Calculated properties

According to PBEsol, In2FeS4 (space group Fd-3m) (ferromagnetic (001) planes stacked antiferromagnetically) has a density of electronic states g(E) within roughly 0.4 eV on either side of the Fermi level of 0.403 states/eV per atom, a largest local spin magnetic moment μ_spin of 3.010 μB and an energy relative to the ferromagnetically initialized state of 19.15 meV per Fe atom. According to PBEsol, HfSiO4 (space group P-421m) (5 GPa) has a hole conductivity effective mass (directional harmonic mean) of 2.142 m_e. At the RPBE level, NbVCN (space group P4/mmm) ((001) in-plane biaxial strain of +1.2%) shows a calculated electronic band gap of 0.0 eV. At the vdW-DF-C09 level, ScB7P8 (space group Imm2) (remark: doubtful: it includes the strain energy of another functional's geometry) shows a formation energy per atom of 0.3 eV atom⁻¹. At the PBEsol level, NbTiC2 (space group Imma) shows a formation energy per atom of -0.8 eV atom⁻¹. According to HSE06, Pb2SnTiO6 (space group P4mm) (at 3 GPa) has a calculated lowest direct band-gap energy E_dir of 3.244 eV. At the LDA level, matlockite-type YOCl (under +2.25% shear between [001] and [100]) shows a lowest optical-branch frequency at the BZ center (negative for an imaginary mode) of 108.2 1/cm, a direction-averaged optical dielectric constant of 4.503 and a long-wavelength index of refraction (isotropic average) of 2.122. At the optB88-vdW level, 2H-Au shows a bulk modulus B0 of 167 GPa. Experiment gives Au (fcc, Fm-3m) a bulk modulus of 180 GPa. According to PET-MAD-S 1.6 (machine-learned potential), Si3Ge2Sn (space group P3m1) ((0001) in-plane biaxial strain of +0.5%) has an energy relative to the unstrained structure of 0.537 meV/atom and an average in-plane stress (tensile positive) of 0.732 GPa. At the r2SCAN+rVV10 level, trigonal Se ((0001) in-plane biaxial strain of -1%) shows a calculated electronic band gap of 1.0 eV. Measurements on unstrained Se (hexagonal, P3121) find a band gap of 1.77 eV. At the GLLB-SC level, MgCu2SnS4 (space group I-4) shows a hole conductivity effective mass (directional harmonic mean) of 0.447 m_e. At the PBE0@PBE level, ordered WS1.75Se0.25 (space group Pm) shows a calculated lowest direct band-gap energy E_dir of 2.569 eV. According to vdW-DF2, PdTaNbS6 (space group Cm) (+2.25% uniaxial strain along [010]) has a density of electronic states g(E) within roughly 0.2 eV on either side of the Fermi level of 0.114 states/eV per atom. At the PBE level, γ′-AlCu3 ((010) in-plane biaxial strain of +0.5%) shows a unit cell dimension a of 4.262 Å, a unit-cell edge length b of 5.183 Å, a unit-cell parameter c of 4.566 Å, a density of 7.166 g cm⁻³, a mean nearest-neighbor separation of 2.588 Å and a shortest Al–neighbor distance in the first coordination shell of 2.591 Å. According to r2SCAN, monoclinic SrC2 (remark: without LO-TO splitting) has a maximum zone-center phonon frequency (no LO-TO splitting) of 1915 1/cm. In experiments on SrC2 (I4/mmm), the highest zone-centre phonon is 1850 cm⁻¹ (powder). According to LDA, ReMo2TaS8 (space group Pmm2) has an effective mass of electrons of 0.61 m_e. At the LDA level, Rb4NCl (space group C2/m) (remark: doubtful: it relaxed to a cell whose proportions differ from the given one's by over 8%) shows a volume per atom of 40 Å3/atom. At the r2SCAN level, Al2TaZr3C2 (space group P3m1) (-0.75% [0001] uniaxial strain) shows a unit cell dimension a of 3.258 Å, a unit-cell parameter c of 14.30 Å, a density of 6.731 g cm⁻³, a mean nearest-neighbor separation of 2.430 Å, a shortest C–neighbor distance in the first coordination shell of 2.206 Å and a longest C–X distance (X = first-shell neighbor) of 2.300 Å. At the LDA level, YScTa2O8 (space group P2) (+0.75% uniaxial strain along [100]) shows an energy relative to the unstrained structure of 0.382 meV/atom and a uniaxial tensile stress (negative in compression) of 1.323 GPa. At the r2SCAN level, cubic ZrN (remark: doubtful) shows a density of electronic states g(E) within roughly 0.2 eV on either side of the Fermi level of 0.309 states/eV per atom. According to r2SCAN, AuCs2SbI6 (space group P4/mmm) (remark: doubtful) has a density of electronic states g(E) within roughly 0.2 eV on either side of the Fermi level of 0.179 states/eV per atom. According to SCAN, A15 BiNb3 (remark: doubtful) has a density of electronic states g(E) within roughly 0.2 eV on either side of the Fermi level of 0.361 states/eV per atom. At the LDA level, Sr4Cl5F3 (space group P-43m) (remark: doubtful: it includes the strain energy of another functional's geometry) shows a formation energy per atom of -3.2 eV atom⁻¹. At the PBE level, a sheet of Bi4O3Te3 shows a mean nearest-neighbor separation of 2.574 Å, a thickness between the outermost atoms of 7.087 Å, a unit cell dimension a of 3.982 Å, a unit-cell edge length b of 7.113 Å and a mean first-shell distance ⟨R⟩ for the O site of 2.557 Å.